DFT results

With DFT-r2SCAN, we obtain for CaMn4O8 (P-1) a V/N of 13 A^3/atom.
With DFT-r2SCAN, we obtain for hexagonal Nb4ZnGaC2 (P-6m2) a V/N of 15 A^3/atom.
Calculations on LuTa3O9 (P21) with DFT-r2SCAN yield a V/N of 12 A^3/atom.
With DFT-r2SCAN, we obtain for cubic OsCu63 (Fm-3m) a V/N of 12 A^3/atom.
Calculations on monoclinic Mg16Cr7NbN24 (Pm) with DFT-r2SCAN yield a V/N of 12 A^3/atom.
Calculations on trigonal HgGeB4C16N16 (P-3m1) with HSE06+D3 yield a V/N of 16 A^3/atom.
Calculations on orthorhombic Ca2ScGaO5 (Ima2) with DFT-r2SCAN yield a V/N of 13 A^3/atom.
With DFT-HSE06, we obtain for monoclinic Sr7HgTi12O32 (Cm) a V/N of 13 A^3/atom.
With r2SCAN+U, we obtain for rhombohedral Cu3Co3Te2O12 (R-3) a V/N of 11 A^3/atom.
With r2SCAN+rVV10, we obtain for h-BN-type ZnO (P63/mmc) a V/N of 11 A^3/atom. Experiment gives ZnO (P63mc) a volume of 11.90 Å³/atom (293 K, diffraction).
Calculations on monoclinic Hf2NbC2 (C2/m) with DFT-r2SCAN yield a V/N of 14 A^3/atom.
Calculations on orthorhombic KCu3O4 (Cmmm) with DFT-r2SCAN yield a V/N of 15 A^3/atom.
Calculations on MnV2O5 (Cmcm) with r2SCAN+U+rVV10 yield a V/N of 11 A^3/atom.
With DFT-HSE06, we obtain for orthorhombic Ag3AuTa12O32 (P222) a V/N of 11 A^3/atom.
With r2SCAN+rVV10, we obtain for Cu7Zn4Ge (Cmmm) a V/N of 12 A^3/atom.
Calculations on CaCd4O5 (P-6m2) with r2SCAN+rVV10 yield a V/N of 15 A^3/atom.
Calculations on tetragonal Zr4NbTe4 (I4/m) with r2SCAN+rVV10 yield a V/N of 24 A^3/atom.
With DFT-r2SCAN, we obtain for rhombohedral Mg18Zn8MnO27 (R-3m) a V/N of 9 A^3/atom.
Calculations on Ca4SiP4 (P-43n) with DFT-r2SCAN yield a V/N of 23 A^3/atom.
Calculations on Hf3N2 (Immm) with DFT-r2SCAN yield a V/N of 14 A^3/atom.
With r2SCAN+rVV10, we obtain for L11 PdAg (R-3m) a V/N of 16 A^3/atom.
Calculations on orthorhombic LaMgSi (Pnma) with DFT-r2SCAN yield a V/N of 24 A^3/atom.
With DFT-r2SCAN, we obtain for Nb2PdAl3 (P63/mmc) a V/N of 16 A^3/atom.
With r2SCAN0, we obtain for Bi2TiO5 (Cmc21) a V/N of 15 A^3/atom.
With r2SCAN+rVV10, we obtain for monoclinic Bi2MnSe4 (C2/m) a V/N of 26 A^3/atom.
With DFT-r2SCAN, we obtain for orthorhombic Na2MgTe2 (Ibam) a V/N of 31 A^3/atom.
With DFT-r2SCAN, we obtain for Ba4Cu40P16O (P1) (no spin) a V/N of 14 A^3/atom.
Calculations on orthorhombic KYP2O7 (Cmcm) with DFT-r2SCAN yield a V/N of 15 A^3/atom.
With r2SCAN+rVV10, we obtain for monoclinic Sc3Te2Se2 (C2/m) a V/N of 25 A^3/atom.
Calculations on tetragonal Be7Cd8SnSi16As32 (I-4) with r2SCANh yield a V/N of 22 A^3/atom.
Calculations on ThNI (R-3m) with r2SCAN+D4 yield a V/N of 27 A^3/atom.
Calculations on Y5Ir2O12 (C2/m) with r2SCAN+rVV10 yield a V/N of 13 A^3/atom.